First-principles data

According to PBEsol, intermetallic ScPtGa in P-6m2 has a Debye temperature ΘD from the average sound velocity of 288.4 K.
At the PBEsol level, Nb8V in I4/mmm shows a V/N of 17.0 Å^3/atom.
According to HISS, gold copper vanadium telluride (Au₂CuVTe₄) in P-42m has a C33 of 47.21 GPa, a C44 of 14.98 GPa, a maximum zone-centre phonon frequency ω_max of the modelled cell of 285.2 cm^-1, a VRH Poisson's ratio of 0.271, a longitudinal sound velocity vl (polycrystalline) of 2.624 km/s and a S-wave velocity of the polycrystalline material of 1.472 km/s.
According to PBEsol, CaMgZn2In in I-4m2 has a B0 of 51 GPa.
According to PET-OMat-S (machine-learned potential), intermetallic Ag₁₀InSn in C2/m ((001) plane strained biaxially by +3%, remaining dimensions unchanged) (remark: without LO-TO splitting) has a top zone-centre optical mode of 127 cm^-1.
At the rVV10 level, Pb2ZnO2Cl2 in C2/m (remark: without LO-TO splitting) shows a top zone-centre optical mode of 576 cm^-1.
At the WC level, calcium cadmium bromide (CaCdBr₂) in R-3m shows a V/N of 37.4 Å^3/atom.
At the PET-OMat-S (machine-learned potential) level, cadmium silicon phosphide chalcopyrite shows an average lattice thermal conductivity at 300 K of 11.89 W m⁻¹ K⁻¹, a κ_lat ⊥ c at 300 K of 12.16 W m⁻¹ K⁻¹, a c-axis lattice thermal conductivity at 300 K of 11.37 W m⁻¹ K⁻¹ and a Tr(κL)/3 at 300 K with zero isotopic mass variance of 12.24 W m⁻¹ K⁻¹. Experiment gives it a thermal conductivity of 13.6 W/(m K) (chalcopyrite, single crystal) and a thermal conductivity of 13.6 W/(m K) (295 K).
At the r2SCAN+SOC level, intermetallic SrIrCuZn in R3m (-1.5% [1-100] uniaxial strain, lateral dimensions fixed) shows a density of electronic states g(E) within roughly 0.2 eV on either side of the Fermi level of 0.421 states/eV per atom, an average Fermi velocity of 4.727 10⁵ m/s, a strain energy Es of 2.769 meV per atom and a longitudinal stress in uniaxial tension (+) or compression (−) of -2.769 GPa.
According to LDA, aluminum monotelluride in I4/mcm has an E_form of -0.17 eV atom⁻¹.
At the HSE06 level, In5P4Sb in Imm2 shows a calculated minimum direct band gap of 0.634 eV.
According to PET-OMAD-S (machine-learned potential), GaAlN2 in R-3m (remark: without LO-TO splitting) has a top zone-centre optical mode of 759 cm^-1.